DFT results

Crystal	Symmetry	Case	Functional	Remark	Result	measured
smirnite (Bi₂TeO₅)	-	gallium atom occupying a tellurium lattice site (GaTe), 1/4 substitution	LDA	-	calculated largest gap near EF 2.233 eV; calculated highest occupied to lowest unoccupied eigenvalue gap 0.098 eV	undoped Bi2TeO5 (Aem2): band gap = 3.21 eV
zirconium nickel silicide Zr₂NiSi₂	C2/m	-	r²SCAN	-	calculated E_gap 0.0 eV	-
Ca₃SeC₃	P6̄m2	-	r²SCAN	-	lattice constant a 4.086 angstrom; c 9.247 angstrom; density 2.922 g/cc; mean nearest-neighbour distance 2.129 angstrom; mean separation ⟨d⟩ between selenium and its 6 closest neighbors 2.968 angstrom	-
intermetallic Hf₂ZrCo₃	P4/mmm	(110)-oriented surface, 8.8-Å-thick slab	rVV10	-	electron work function 4.1 eV	-
hafnium iron germanide HfFe₄Ge₂	P4₂/mnm	-	SevenNet-l3i5 (machine-learned potential)	-	atomic volume 13 Å^3/atom	-
Pd8GaGe2	Immm	(001) surface, 17.4 Å film	HSE06	-	calculated E_gap 0.0 eV	-
intermetallic MgScNi	P6̄2m	(101̄0)-oriented surface, 18.2-Å-thick slab	HSE06	-	density of states N(E) averaged over approximately EF ± 0.2 eV 0.620 states/eV per atom	-
titanium tantalum niobium carbide TiTa₂NbC₄	I4̄m2	-	PET-OMat-S (machine-learned potential)	-	atomic volume 11 Å^3/atom	-
Cu₂SiSe₃	Imm2	(100)-oriented surface, 11.7-Å-thick slab	HSE06	-	IP 5.7 eV	-
intermetallic MgRhIn₂	Cmcm	(001)-oriented surface, 4.2-Å-thick slab	HSE06	doubtful	density of states N(E) averaged over approximately EF ± 0.2 eV 0.794 states/eV per atom	-
intermetallic Cu₂Al₃	P3̄m1	vanadium atom occupying an aluminum lattice site (11-fold site), 1/18 substitution	r²SCAN	-	lattice constant a 4.114 angstrom; c 4.985 angstrom; mean dopant-site bond length (CN = 11) 2.717 angstrom; ΔV_atom/V_atom 0.466 %	-
PdSe2	Pa-3	W substituting for Pd, 1 in 8	HSE06	-	density of states N(E) averaged over approximately EF ± 0.4 eV 0.438 states/eV per atom	-
Sn₃Ge₄Si₅	Pm	arsenic atom occupying a germanium lattice site (AsGe) (next to 2 Ge and 2 Si), 1/8 substitution	r²SCAN	-	lattice constant a 7.172 angstrom; b 4.107 angstrom; c 10.00 angstrom; mean dopant-site bond length (CN = 4) 2.544 angstrom; ΔV_atom/V_atom 0.512 %	-
Sc2TaC2	C2/c	-	PBEsol	-	bulk modulus K 150 GPa	-
rubidium sodium manganese fluoride Rb₂NaMnF₆	I4/mmm	nickel atom occupying a manganese lattice site (NiMn), 1/4 substitution	N12	doubtful	calculated largest gap near EF 0.351 eV	-
ZrIr2In	I4/mmm	(100) surface, 6.4 Å film	r²SCAN	-	density of states N(E) averaged over approximately EF ± 0.2 eV 0.790 states/eV per atom	-
Ag2CuSbSe4	I-42m	(100) surface, 14.3 Å film	HISS	-	electron work function 5.5 eV	-
intermetallic Ca₂PdCuAl₄	Amm2	-	MACE-MPA-0 (machine-learned potential)	-	min. optical phonon freq. at Γ (imag. as negative) 105.0 1/cm	-
MgAgSe₂O₆	C2/m	iodine atom occupying a selenium lattice site (ISe), 1/6 substitution	r²SCAN	-	lattice constant a 8.304 angstrom; b 5.512 angstrom; c 6.572 angstrom; mean dopant-site bond length (CN = 3) 1.805 angstrom; ΔV_atom/V_atom 2.414 %	-
intermetallic Fe₄Ni	R3̄m	(0001)-oriented surface, 10.0-Å-thick slab	PBEsol	doubtful	surface energy γ 2.9 J/m^2	-
HfTiB4	I-4m2	(100) surface, 9.5 Å film	HSE03	-	electron work function 4.6 eV	-
intermetallic RuRh₂Co	P4/mmm	-	PBEsol	-	ΔEf 0.1 eV atom⁻¹	-
intermetallic Fe₁₁Co₂Pt₂Ni	Pmm2	-	mBEEF	-	density of states N(E) averaged over approximately EF ± 0.4 eV 0.658 states/eV per atom; spin polarization near the Fermi level -57.81 %; largest atomic spin magnetic moment 3.077 Bohr magnetons	-
strontium silver silicide SrAgSi	P6₃/mmc	neutral silver monovacancy (VAg), 24-atom simulation cell	rev-vdW-DF2	-	density of states N(E) averaged over approximately EF ± 0.4 eV 0.742 states/eV per atom	-